{"compound": "Fe2MnSi", "space_group": "F-43m, no. 216", "system": "(100)-oriented surface", "method": "DFT (r2SCAN)", "surface formation energy [J m-2]": 1.98}
{"compound": "ZrFe3", "space_group": "R-3m, no. 166", "system": "(01-18)-oriented surface", "method": "DFT (r2SCAN)", "workfunction [eV]": 3.83}
{"compound": "NaAg2Te2", "space_group": "P-3m1, no. 164", "method": "DFT (r2SCAN)", "optical transmission window width above the lowest-energy plasmon [eV]": 0.00, "bandwidth of hyperbolic dispersion [eV]": 0.11, "C*": 20, "L* colour parameter": 39, "CIELAB a*": 5, "b*": -19}
{"compound": "Mn13Fe11O32", "space_group": "P-1, no. 2", "method": "r2SCAN+U", "magnetization M [μB/atom]": 0.09}
{"compound": "Bi2VO5", "space_group": "Ama2, no. 40", "method": "Meep, on r2SCAN+U with the gap of HSE06", "polarization extinction ratio (PER) of the wire grid at 365 nm [dB]": 2.1, "pass-axis transmittance of the wire grid at 365 nm [%]": 92}
{"compound": "SrGa2(SeO3)4", "space_group": "P-1, no. 2", "method": "DFT (r2SCAN)", "modulus of rigidity (G) [GPa]": 34, "modulus of elasticity [GPa]": 86}
{"compound": "BaY2Te4", "space_group": "Pnma, no. 62", "system": "gap: HSE06, wavelength: 750, thickness: 500", "method": "DFT (r2SCAN)", "calculated Kane energy at the minimum direct band gap [eV]": 0.00}
{"compound": "CuMnInSe3", "space_group": "P-4, no. 81", "method": "r2SCAN+rVV10 with independent particles and HSE06's gap, where absorption reaches 1 per μm", "absorption onset (α = 1 μm⁻¹) [eV]": 1.48}
{"compound": "MgNi2F6", "space_group": "P-31m, no. 162", "system": "temperature: 300, mass of: Mg, mass: 87.6", "method": "Boltzmann equation in r2SCAN+U, with Mg's mass set to 87.6", "remark": "without scattering by spins", "κ_lat,b(300 K) from r²SCAN+U BTE calculations with the mass of one atomic species changed [W/m-K]": 10.03, "κL along c at 300 K (r2SCAN+U BTE, modified mass for one element) [W/m-K]": 8.88}
{"compound": "GeBr2F2", "space_group": "C2/c", "method": "perturbation theory (r2SCAN)", "high-frequency dielectric constant used as input to AMSET": 2.7}
{"compound": "BaInGeF", "space_group": "P4/nmm, no. 129", "system": "(001)-oriented surface", "method": "DFT (r2SCAN)", "surface formation energy [J m-2]": 0.71}
{"compound": "Zr2SbO2", "space_group": "I4/mmm, no. 139", "method": "DFT (r2SCAN)", "bulk modulus [GPa]": 153}
{"compound": "Nb6MoRu", "space_group": "R-3m, no. 166", "system": "(01-18)-oriented surface", "method": "r2SCAN+rVV10", "surface formation energy [J m-2]": 2.81}
{"compound": "monoclinic ZrO2", "space_group": "P21/c", "method": "DD-r2SCANH with spin-orbit coupling", "calculated VBM–CBM gap [eV]": 5.95, "experimental value": "band gap = 5.5 eV"}
{"compound": "MgCdZn2Te4", "space_group": "I-42m, no. 121", "system": "carriers: electrons", "method": "PBEsol, with HSE06's band energies", "acoustic phonon contribution to electron resistivity (to the nearest 5%) [%]": 0.00, "HSE06 electron DOS effective mass [m_0]": 0.14}
{"compound": "ordered NiGe0.125Si0.875", "space_group": "P-1, no. 2", "method": "DFT (r2SCAN)", "volume per atom [Å^3/atom]": 12.1}
{"compound": "cubic SrMnO3", "method": "r2SCAN+U", "mean free path at which the normalized cumulative κph reaches 0.5 at 300 K in r²SCAN+U BTE calculations [nm]": 4.2, "Γ_4ph/Γ_total of heat-carrying phonons at 300 K (r2SCAN+U, BTE) [%]": 13.3, "gain in phonon thermal conductivity at 300 K with a single isotope per element (r2SCAN with a Hubbard U) [%]": 0.13}
{"compound": "Ag2HgGeTe3S", "space_group": "Cm, no. 8", "method": "r2SCAN+rVV10", "enthalpy of formation [eV atom⁻¹]": -0.12}
{"compound": "Bi2GeS4", "space_group": "R3m", "method": "hybrid DFT (HSE06)", "calculated VBM–CBM gap [eV]": 0.58}
{"compound": "Ir2In3", "space_group": "P-3m1, no. 164", "method": "DFT (r2SCAN)", "enthalpy of formation [eV atom⁻¹]": -0.23}
{"compound": "MgHfO3", "space_group": "R3c, no. 161", "method": "hybrid DFT (HSE06)", "κL along a at 300 K (HSE06, BTE) [W/m-K]": 10.94, "κ_lat along the b axis at 300 K from the phonon Boltzmann equation in HSE06 [W/m-K]": 10.94, "c-axis lattice thermal conductivity at 300 K from the Boltzmann transport equation with HSE06 [W/m-K]": 13.19, "MFP below which phonons contribute 50% of κ_lat at 300 K (HSE06, BTE) [nm]": 67.8, "isotropic average of κl at 300 K in the absence of isotopic disorder (HSE06 Boltzmann transport calculation) [W/m-K]": 11.79, "fractional four-phonon scattering rate Γ4/Γ_tot of heat-carrying phonons at 300 K from the HSE06 Boltzmann transport equation (BTE) [%]": 4.2}
{"compound": "pyrite-type CdSe2", "space_group": "Pa-3", "system": "temperature: 600, bands: hse06, doping: 19", "method": "Boltzmann transport at a constant relaxation time (r2SCAN's bands fitted to HSE06's, with spin-orbit coupling)", "n-type Seebeck coefficient S (10¹⁹ cm⁻³, 600 K, CRTA) [uV/K]": -464, "transport effective mass at an electron density of 10¹⁹ cm⁻³ and 600 K [m_0]": 0.66, "Nv*K* for 10¹⁹ electrons/cm³ at T = 600 K": 4.7, "power factor S²σ at optimal electron doping at 600 K for a relaxation time of 10 fs [μW/(cm K²)]": 38.5, "peak thermoelectric power factor (PF) for electrons along the most favorable axis at 600 K with a constant relaxation time of 10 fs [μW/(cm K²)]": 38.5, "thermoelectric power factor (PF) anisotropy ratio, best/worst axis, with electron doping optimized for the best axis (T = 600 K)": 1.0}
{"compound": "ordered GeSe0.5S0.5", "space_group": "Pmc21, no. 26", "method": "strained cells' stresses (r2SCAN+rVV10)", "longitudinal elastic constant cl (input to AMSET) [GPa]": 59}
{"compound": "Sr3SiO5", "space_group": "P4/ncc", "method": "DFT (r2SCAN)", "mass per unit volume [g/cc]": 4.72, "energy above the convex hull of competing phases [meV/atom]": 6, "E_coh [eV atom⁻¹]": 5.91}